SrB2O3F2 (P31m) by rev-vdW-DF2 → volume 10 Å3/atom
SnNb2O6 (C2/c), +1.5% biaxial strain in the (001) plane by PET-MAD-S 1.6 (machine-learned potential) → volume 13 Å3/atom; vs measured: unstrained SnNb2O6 (C2/c): volume = 12.87 Å³/atom (diffraction)